[r2SCAN+rVV10] monoclinic WO₃ in P2₁/c, -1% uniaxial strain along [100]: mean atomic volume = 12.8 A^3/atom; vs measured: unstrained WO3 (P21/c): volume = 13.22 Å³/atom (diffraction)
[r²SCAN] monoclinic yttrium niobium oxide YNbO₄ in P2/c, at 2.5 GPa: mean atomic volume = 12.0 A^3/atom; vs measured: YNbO4 (C2/c) at ambient pressure: volume = 12.36 Å³/atom (diffraction)